First-principles data

According to DD-r2SCANH, Ti2O(PO4)2 [C2/m] has a computed band gap of 5.2 eV.
According to r2SCAN+rVV10, Ba(OH)2 [P21/c] has a computed band gap of 5.3 eV.
According to G0W0 with spin-orbit coupling, monoclinic CaMoO4 [C2/m] has a computed band gap of 7.1 eV. In experiments on CaMoO4 (I41/a), the band gap is 4.76 eV (single crystal, optical absorption edge).
At the TASK level, hexagonal Sc2O2S [P63/mmc] shows a computed band gap of 3.0 eV.
According to HSE06, RbCuBr2 [C2/c] has a computed band gap of 3.5 eV.
According to DD-RSH-CAM with spin-orbit coupling, trigonal CaZrTeO6 [P312] has a computed band gap of 6.3 eV.
According to HSE06, Zn4TeSe2S [I-42m] has a computed band gap of 2.5 eV.
According to r2SCAN+rVV10, monoclinic AgCd2GaSe2S2 [Cm] has a computed band gap of 0.4 eV.